Calculations on the (0 1 0) SnGeO4 surface (Cmmm) (13.1 Å thin film) with HSE06@PBE yield a CBM depth below vacuum of 6.28 eV. Calculations on Mo2Ti2ZrHfN6 (Pm) with r²SCAN yield an E_f of -1.44 eV per atom. Calculations on a neutral Li vacancy (site 1 of 2) in Li4Cd2SiGeO8 (Pm) (32-atom cell, from the pure elements) with r2SCAN+D3(BJ)-ATM (remark: doubtful: it includes the strain energy of another functional's geometry) yield a defect formation enthalpy ΔHf of 5.82 eV. With EAM (force field), we obtain for CoNiAl2 (I4/mmm) an elastic constant C44 of 109.1 GPa. With WC, we obtain for a neutral N vacancy (next to 2 Si) in Hf3Si3N8 (R3) (28-atom cell) a theoretical maximum bandgap in the neighbourhood of the Fermi energy of 0.679 eV and a theoretical occupied-unoccupied gap of 0.241 eV. Calculations on the (11-20) Ga2AsSb surface (R3m) (4.2 Å thin film) with PET-MAD-S 1.6 (machine-learned potential) yield a surface energy per unit area of 0.48 J m-2. Calculations on a free-standing 2D crystal of Hf3Se2S4 with HSE yield an ionization potential (IP) of 6.53 eV. Calculations on InSb-I with PBE+D3 yield a mean atomic volume of 36.0 Å³/atom. When it is measured, the volume is 33.98 Å³/atom (diffraction). With r²SCAN, we obtain for CaF2 (Pmc21) a mean atomic volume of 14.2 Å³/atom. Measurements on CaF2 (Fm-3m) find a volume of 13.58 Å³/atom (diffraction). Calculations on Cl substituting for Te (next to 3 Mg and 1 Zn) in MgZnTe2 (P3m1) (1 in 18) with revPBE+D3(BJ) (remark: doubtful: it includes the strain energy of another functional's geometry) yield an energy of substitution of 0.11 eV. With GGA-PBE, we obtain for a (001) thin film of Co-Pt-Ni compound CoPtNi (t_film ≈ 13 Å, surface ∥ parent {0001}_hex, Pd replacing the outermost Pt) a vacuum work function of 4.72 eV. With r2SCAN+rVV10, we obtain for Cl substituting for S in Pt2SSe2Te (P3m1) (1 in 4) an electronic density of states near the Fermi level (within about 0.4 eV) of 0.286 states/eV per atom. With HSE06@PBE, we obtain for the (0 0 1) scheelite-type WPbO4 surface (I41/a) (12.2 Å thin film) an ionization potential (IP) of 8.22 eV. Calculations on a (11-20) slab of gallium aluminum arsenide (Ga2AlAs3) (P3m1) (10.0 Å thin film) with optB86b-vdW yield a CBM depth below vacuum of 4.38 eV. Calculations on a (11-20) slab of indium gallium antimonide (InGaSb2) (P3m1) (6.7 Å thin film) with GGA-PBEsol yield an average distance from each atom to its closest neighbor of 2.687 angstrom, a slab thickness between the outermost nuclei of 5.114 angstrom and a minimum nearest-neighbour distance of 2.621 angstrom. Calculations on indium gallium scandium nitride (InGaSc4N6) (Cm) with PET-OMat-S (machine-learned potential) yield a B0 of 142 GPa. Calculations on Ga4TeSe3 (Cm) with PET-OMat-S+D3(BJ) (machine-learned potential) yield an E_f of -0.48 eV per atom. Calculations on lead zirconium titanium oxide (Pb2ZrTiO6) (Pmm2) with GGA-PBE (remark: doubtful) yield a c of 4.485 angstrom. With DFT-LDA, we obtain for a (1 1 0) slab of molybdenum ruthenium silicide (MoRuSi) (F-43m) (4.1 Å thin film) (remark: doubtful: it includes the strain energy of another functional's geometry) a surface energy per unit area of 2.77 J m-2. Calculations on a free-standing 2D crystal of PtZr3SeS7 with GGA-PBEsol (remark: doubtful: it includes the strain energy of another functional's geometry) yield an alloy formation energy referenced to the corresponding Pt4SeS7 and Zr4SeS7 sheets of 70.06 meV/atom. Calculations on the La-In compound LaIn3 (R-3m) with PET-OMAD-S (machine-learned potential) yield a mean atomic volume of 26.0 Å³/atom. With GGA-PBEsol, we obtain for AlRhTa2O8 (Imm2) a crystal density of 8.019 g/cc, an average distance from each atom to its closest neighbor of 1.933 angstrom, a lattice parameter a of 6.549 angstrom, a b lattice parameter of 6.610 angstrom, a c of 5.929 angstrom and an average distance from Rh to its 6 nearest neighbors of 2.025 angstrom. Calculations on MoW3Se4Te2S2 (Pm) with PBE+D3(BJ) yield an E_f of -0.56 eV per atom. Calculations on a free-standing 2D crystal of Bi2OS2 with PBEsol+D3(BJ) yield an ionization potential (IP) of 5.35 eV.